DFT results

When a (110)-oriented surface of L21 FeCo<sub>2</sub>In (film thickness 6.2 Å) is calculated with GGA-PBEsol, the density of electronic states g(E) within roughly 0.2 eV on either side of the Fermi level is 0.971 states/eV per atom, the spin polarisation near the Fermi level is -58.25 % and the highest spin magnetic moment among all atomic sites is 2.783 Bohr magnetons.

When a (010)-oriented surface of monoclinic ordered Hf<sub>0.5</sub>Ti<sub>0.5</sub>Si (No. 11) (film thickness 7.4 Å) is calculated with optB88-vdW, the density of electronic states g(E) within roughly 0.2 eV on either side of the Fermi level is 0.591 states/eV per atom.

Measurements on TiPd3 (P63/mmc) find a formation enthalpy of -260 kJ/mol (powder, direct synthesis calorimetry). When L12 TiPd<sub>3</sub> (No. 221) is calculated with GGA-PBE (remark: doubtful: it includes the strain energy of another functional's geometry), the ΔE<sub>f</sub> is -0.6 eV atom⁻¹.

When neutral H<sub>i</sub> in hexagonal HfSiC<sub>2</sub> (No. 186) (32-atom supercell, +0.8% in-plane biaxial strain, (0001)-oriented in the ordered crystal's frame, pure-element reservoirs) is calculated with LDA (remark: doubtful: it includes the strain energy of another functional's geometry), the defect formation enthalpy ΔH<sub>f</sub> is 0.5 eV.

We ran PBEsol+D3 on a sheet of SbAsO<sub>4</sub> and found that its calculated largest gap near E<sub>F</sub> is 3.693 eV and its calculated highest occupied to lowest unoccupied eigenvalue gap is 3.693 eV.

We ran r²SCAN on a neutral Li-on-Ag antisite in LiAgO (P-42m) (24-atom cell, from the pure elements) (remark: doubtful: it includes the strain energy of another functional's geometry) and found that its defect formation enthalpy ΔH<sub>f</sub> is -2.2 eV.

When TiTaSi2 (Immm) is calculated with PET-MAD-S 1.6 (machine-learned potential), the ΔE<sub>f</sub> is -0.4 eV atom⁻¹.

When a sheet of CrBr<sub>2</sub>Cl is calculated with PW91, the calculated bandgap energy is 1.5 eV.

We ran GGA-PBEsol on Br<sub>Te</sub> (3-fold site) in a sheet of Bi<sub>2</sub>Te<sub>3</sub> (4.76% Br doping) and found that its height difference Δz between the highest and lowest atoms is 7.411 Å, its mean dopant–neighbour distance over the 3 closest atoms is 3.072 Å and its areal strain based on area per atom is 1.834 %.

We ran TPSS on the (111) surface of diamond cubic Si (Fd-3m) (15.8 Å film, hydrogen-capped) (remark: doubtful: it includes the strain energy of another functional's geometry) and found that its surface energy γ relative to the bulk crystal and gas-phase H<sub>2</sub> is 0.036 J m-2.

We ran GGA-PBEsol on a (110)-oriented surface of orthorhombic Fe<sub>2</sub>PtPd (No. 47) (film thickness 8.7 Å) and found that its mean NN distance is 2.596 Å, its distance between the top and bottom atomic planes of the slab is 6.512 Å and its shortest interatomic distance is 2.585 Å.

We ran SevenNet-l3i5 (machine-learned potential) on a (100)-oriented surface of tetragonal TiFeSb<sub>4</sub> (No. 97) (film thickness 13.3 Å) and found that its surface energy γ is 0.2 J m-2.

When orthorhombic LiInSe<sub>2</sub> (No. 33) is calculated with MACE-MPA-0+D3(BJ) (machine-learned potential), the average volume per atom is 26 Å^3/atom.

We ran r²SCAN on a neutral Sn-on-Hf antisite in HfSnO4 (Cmmm) (under -0.75% of biaxial strain in the (001) plane ({001} on the underlying tetragonal axes), 24-atom cell, from the pure elements) (remark: doubtful: it includes the strain energy of another functional's geometry) and found that its defect formation enthalpy ΔH<sub>f</sub> is 5.9 eV.

When Co substituting for Cr in CrF3 (R-3c) (1 in 8) is calculated with GGA-PBEsol (remark: doubtful), the M<sub>tot</sub> per cell is 21 Bohr magnetons.

We ran RPBE on a (010)-oriented surface of orthorhombic MgAgN (No. 62) (film thickness 7.1 Å) (remark: doubtful) and found that its workfunction is 3.8 eV.

When TaMoS2Te2 (P-6m2) is calculated with rev-vdW-DF2, the lattice parameter a is 3.318 Å and the lattice parameter c is 13.56 Å.

We ran LAK on neutral V<sub>Si</sub> (site 7 of 7) in monoclinic Si<sub>7</sub>C<sub>3</sub> (No. 8) (periodic cell with 30 atoms) and found that its density of electronic states g(E) within roughly 0.4 eV on either side of the Fermi level is 0.142 states/eV per atom.

When a (110)-oriented surface of B2 TiRu (No. 221) (film thickness 12.9 Å) is calculated with GGA-PBEsol, the surface energy γ is 2.8 J m-2.

We ran GGA-PBE on neutral V<sub>Ga</sub> (4-fold site) in trigonal GaAlNAs (No. 156) (32-atom host supercell, chemical potentials taken from the elemental phases) (remark: doubtful: it includes the strain energy of another functional's geometry) and found that its defect formation enthalpy ΔH<sub>f</sub> is -0.8 eV.

We ran GGA-PBE on Ti (P6/mmm) and found that its density of electronic states g(E) within roughly 0.2 eV on either side of the Fermi level is 0.977 states/eV per atom and its average v<sub>F</sub> is 2.205 10⁵ m/s.

We ran MACE-MPA-0+D3(BJ) (machine-learned potential) on MgHfTiO5 (Amm2) and found that its ΔE<sub>f</sub> is -3.3 eV atom⁻¹.

We ran GGA-PBEsol on a (100)-oriented surface of tetragonal ZrGeO<sub>4</sub> (No. 119) (film thickness 7.7 Å) (remark: doubtful: it includes the strain energy of another functional's geometry) and found that its surface energy γ is 0.9 J m-2.

When a sheet of rhombohedral CrBr<sub>3</sub> (No. 148) (2 ML) is calculated with SCAN, the net magnetization is 0.8 μB/atom.

We ran PET-MAD-S 1.6 (machine-learned potential) on the (100) surface of Ni4GeSi (Pmn21) (7.5 Å film) and found that its surface energy γ is 1.9 J m-2.

We ran PBE+D3(BJ) on hexagonal MoVS<sub>4</sub> (No. 187) and found that its lattice parameter a is 3.145 Å and its lattice parameter c is 11.81 Å.

When monoclinic MgCuClBr3 (Cm) is calculated with r²SCAN+rVV10, the highest spin magnetic moment among all atomic sites is 0.498 Bohr magnetons.

We ran GGA-PBE on Sn<sub>P</sub> in tetragonal Li<sub>2</sub>ZnCdP<sub>2</sub> (No. 115) (25% Sn doping) and found that its lattice parameter a is 4.284 Å, its lattice parameter c is 6.193 Å, its mean dopant–neighbour distance over the 8 closest atoms is 2.754 Å and its atomic volume change ΔΩ/Ω<sub>0</sub> is 8.308 %.

We ran MACE-MPA-0 (machine-learned potential) on orthorhombic W<sub>5</sub>Mo<sub>2</sub> (No. 69) and found that its ΔE<sub>f</sub> is 0.0 eV atom⁻¹.

We ran GGA-PBEsol on a (110)-oriented surface of tetragonal ScTaO<sub>4</sub> (No. 109) (film thickness 4.8 Å) and found that its mean NN distance is 1.897 Å, its distance between the top and bottom atomic planes of the slab is 4.366 Å and its shortest interatomic distance is 1.841 Å.

When NbSiC2 (P3m1) is calculated with r²SCAN+D3(BJ)-ATM, the density of electronic states g(E) within roughly 0.4 eV on either side of the Fermi level is 0.251 states/eV per atom.

We ran optB86b-vdW on a (010)-oriented surface of wolframite-type InTaO<sub>4</sub> (film thickness 11.6 Å) and found that its CBM depth below vacuum is 4.1 eV.